Experimentally, BaSe (Fm-3m) at ambient pressure has a volume of 35.94 Å³/atom (diffraction). Calculations on rock-salt BaSe in Fm-3m (at 2 GPa) with PET-OMat-S (machine-learned potential) yield a volume of 35.5 Å³/atom.
Experiment gives Si (Fd-3m) a volume of 20.02 Å³/atom (diffraction). With SCAN, we obtain for silicon-II a volume of 15.1 Å³/atom.
Calculations on LiScS2 in R-3m (at 4 GPa) with DFT-PBEsol yield a volume of 16.3 Å³/atom.
Calculations on WSi₃C₄ in P3m1, no. 156 with DFT (LDA) yield a volume of 10.7 Å³/atom.
Calculations on Cr₃Sn in Pm3̄n, no. 223 with DFT-PBEsol yield a volume of 13.2 Å³/atom.
Calculations on In₃AlP₄ in P4̄m2, no. 115 with DFT-PBE yield a volume of 24.8 Å³/atom.
When CdTe (F-43m) is measured, the volume is 34.01 Å³/atom (diffraction). With DFT-PBEsol, we obtain for sphalerite-type cadmium telluride a volume of 34.3 Å³/atom.
As measured, V (Im-3m) at ambient pressure has a volume of 13.88 Å³/atom (diffraction). Calculations on vanadium in Im3̄m, no. 229 (at 8 GPa) with DFT-r2SCAN yield a volume of 12.8 Å³/atom.
As measured, Pt2Si (I4/mmm) at ambient pressure has a volume of 15.49 Å³/atom (diffraction). With DFT-r2SCAN, we obtain for tetragonal diplatinum silicide (at 5 GPa) a volume of 15.2 Å³/atom.
Measurements on Ti (P63/mmc) at ambient pressure find a volume of 17.64 Å³/atom (diffraction). Calculations on titanium in P6/mmm, no. 191 (at 6 GPa) with MEAM (force field) yield a volume of 16.9 Å³/atom.
Experiment gives FeSe2 (Pnnm) a volume of 16.48 Å³/atom (50 K, diffraction). Calculations on marcasite-type iron diselenide in Pnnm, no. 58 with DFT (LDA) yield a volume of 15.9 Å³/atom.
With PBE+D3(BJ), we obtain for HfSeTe in R3m, no. 160 a volume of 26.8 Å³/atom.
Calculations on KMgBi in P4/nmm, no. 129 with DFT-PBE yield a volume of 34.4 Å³/atom.
Calculations on CuAg3Br4 in Pm-3m with PET-OMAD-S (machine-learned potential) yield a volume of 21.9 Å³/atom.
Calculations on zinc-blende SnSi with GFN1-xTB (tight binding) yield a volume of 27.4 Å³/atom.
Calculations on gamma-TiAl in P4/mmm (at 8 GPa) with DFT (LDA) yield a volume of 14.5 Å³/atom.
Calculations on CuAu-ordered GaAlAs₂ in P4̄m2, no. 115 with RPBE yield a volume of 24.6 Å³/atom.
In the lab, PbS (Fm-3m) shows a volume of 26.15 Å³/atom (diffraction). Calculations on lead(II) sulfide in P6₃/mmc, no. 194 with PET-MAD-S 1.6 (machine-learned potential) yield a volume of 32.5 Å³/atom.
With vdW-DF-cx, we obtain for TaWMoRu in F4̄3m, no. 216 a volume of 15.6 Å³/atom.
Calculations on B₄P₃N in Cm, no. 8 with PET-OMAD-S (machine-learned potential) yield a volume of 10.1 Å³/atom.
Calculations on Janus SnSSe in P3m1, no. 156 (+1% biaxial strain in the (0001) plane) with PBE+D3(BJ) yield a volume of 24.2 Å³/atom.
Calculations on 2H-germanium carbide (at 4.5 GPa) with TPSS yield a volume of 11.6 Å³/atom.
Calculations on ZrNbCN in P3m1 with DFT-PBEsol yield a volume of 11.4 Å³/atom.
As measured, NaLuS2 (R-3m) has a volume of 21.49 Å³/atom (293 K, diffraction). Calculations on sodium lutetium sulfide in C2/m, no. 12 with PET-OMAD-S (machine-learned potential) yield a volume of 21.2 Å³/atom.
With DFT-PBE, we obtain for AlBN₂ in R3m, no. 160 (-2% biaxial strain in the (11-20) plane) a volume of 8.2 Å³/atom.
Calculations on GaBAs2 in R3m (-2.25% biaxial strain in the (0001) plane) with MACE-MPA-0+D3(BJ) (machine-learned potential) yield a volume of 17.6 Å³/atom.
Experiment gives Rb (Im-3m) a volume of 88.23 Å³/atom (77 K, diffraction). Calculations on rubidium in I4/mmm, no. 139 with DFT-r2SCAN yield a volume of 94.5 Å³/atom.
Calculations on B₂NAs in P4̄m2, no. 115 (-2% biaxial strain in the (001) plane) with GFN1-xTB (tight binding) yield a volume of 9.3 Å³/atom.
In experiments on PdTe (P63/mmc), the volume is 21.17 Å³/atom (diffraction). With DFT-PBE, we obtain for hexagonal palladium monotelluride a volume of 22.0 Å³/atom.
With AM05, we obtain for TiHfCN in P4/mmm, no. 123 a volume of 10.7 Å³/atom.
With DFT-PBEsol, we obtain for CaAs₂O₆ in P3̄1m, no. 162 a volume of 11.6 Å³/atom.
With DFT-PBE, we obtain for rock-salt CaSe in Fm-3m (+1.5% uniaxial strain along [001]) a volume of 26.7 Å³/atom.